Calculated properties

NaTl2ScBr6 in Fm-3m by HSE -> theoretical energy gap 4.33 eV
CaBe2N2 in I4/mcm by DD-r2SCANH -> difference between the lowest direct and fundamental band gaps (E_dir − Eg) in DD-r2SCANH 0.11 eV
K3NbS4 in I-43m by r²SCAN -> atomic volume 29.2 A^3/atom
Sc3Zr15In2 in Pm by r²SCAN -> density ρ 6.19 g cm⁻³, decomposition energy (negative if stable) 25 meV per atom, cohesive energy 5.22 eV/atom, N(EF) 0.72 per eV per atom
LiCaGaN2 in P21/c by r2SCAN+rVV10 -> theoretical Eg^dir 2.81 eV
ordered WSe0.5S1.5 in P-6m2 by HSE -> theoretical energy gap 1.42 eV
LiSbF6 in R-3 by r²SCAN -> net magnetic moment μ 0.00 μ_B/atom
K2SiH6 in P-3m1 by r²SCAN -> formation energy from the elements -0.23 eV/atom
CsEuI3 in Pnma by GGA-PBE -> density ρ 4.36 g cm⁻³, decomposition energy (negative if stable) -11 meV per atom, cohesive energy 2.94 eV/atom
Mn4ThN4 in I4/m by r2SCAN+rVV10 -> atomic volume 11.7 A^3/atom
FeB2O4 in C2221 by r2SCAN+U -> maximum atomic magnetic moment μ_max 3.37 μB, Js 0.00 T, lowest energy among non-FM spin configurations, referenced to FM -17 meV per magnetic atom
Li4IrO5 in C2/c by r²SCAN -> density ρ 5.80 g cm⁻³, cohesive energy 4.43 eV/atom
MoSi2-type OsAl2 by GGA-PBE -> density ρ 9.60 g cm⁻³, decomposition energy (negative if stable) -89 meV per atom, cohesive energy 5.63 eV/atom
LiFe(PO4)(OH) in P-1 by r2SCAN+U -> maximum atomic magnetic moment μ_max 4.08 μB, Js 0.00 T, lowest energy among non-FM spin configurations, referenced to FM -52 meV per magnetic atom
CaGeF6 in Pna21 by r²SCAN -> density ρ 3.35 g cm⁻³, decomposition energy (negative if stable) 20 meV per atom
La4O4Te3I4 in P2 by r2SCAN, of the electrons alone, at long wavelengths -> index of refraction (n) 2.261, Δn 0.451
FeMoO3 in Pnma by r2SCAN+U -> net magnetic moment μ 0.40 μ_B/atom
Sc2Rh9Zn9 in C2/m by r²SCAN -> atomic volume 13.9 A^3/atom
Y5Pd2In4 in Pbam by r²SCAN -> atomic volume 24.4 A^3/atom
TeO2 in P-421c by HSE -> atomic volume 17.2 A^3/atom; vs expt.: TeO2 (P41212): volume 14.66 Å³/atom (diffraction)
SrZnBiH in P3m1 by HSE -> theoretical energy gap 1.11 eV
CoCu2Ga6 in I4/mmm by r²SCAN -> atomic volume 15.4 A^3/atom
AcBC2N2 in P-1 by GGA-PBEsol -> theoretical Eg^dir 0.64 eV
ordered WTe0.5Se0.5S in Pmn21 by vdW-DF3-opt2 -> net magnetic moment μ 0.00 μ_B/atom
ScCr6Ge6 in Amm2 by r²SCAN -> maximum atomic magnetic moment μ_max 2.66 μB, Js 0.00 T, absolute spin polarisation at the Fermi level 0.0 %, lowest energy among non-FM spin configurations, referenced to FM -205 meV per magnetic atom
CrFeAs in Pnma by r²SCAN -> formation energy from the elements -0.16 eV/atom
Rb4CoS4 in P-421c by r²SCAN -> maximum atomic magnetic moment μ_max 2.75 μB, Js 0.00 T, lowest energy among non-FM spin configurations, referenced to FM -11 meV per magnetic atom
Ca3Mn5O12 in R3 by r²SCAN -> atomic volume 10.1 A^3/atom
Cu2FeVO4 in P21/m, transition: Néel by r2SCAN+U fit to orders, Monte Carlo -> Néel temperature from energy mapping 73 K
Hf3VNi2Si4 in Cm by r²SCAN -> bulk modulus B 161 GPa
LaMnO4 in I41/amd by r2SCAN+U -> atomic volume 14.9 A^3/atom
DyPdIn in P-62m by GGA-PBE -> density ρ 9.62 g cm⁻³, decomposition energy (negative if stable) -38 meV per atom, N(EF) 0.85 per eV per atom